DFT results

formula, space group, case, functional, result, lab value
trigonal VMg₂Br₆, P3̄1m, "Se_{Br}, 16.7% Se substitution", PBE, net μ_spin per cell 2 μ_B; maximum site-projected spin moment 2.043 μ_B, -
trigonal GeSi₂, P3̄m1, -, SCAN, calculated energy gap 0.77 eV, -
rock-salt ScN, Fm-3m, -, PBEsol, atomic volume 11.2 Å^3/atom, volume 11.39 Å³/atom (diffraction)
tetragonal SnZn₂GeP₄, I4̄, -, PBEsol, largest normal-mode wavenumber at the simulation cell's Brillouin-zone center 367.1 cm-1; mixing energy relative to ZnSnP₂ and ZnGeP₂ in the I4̄2d structure 6.349 meV per atom, -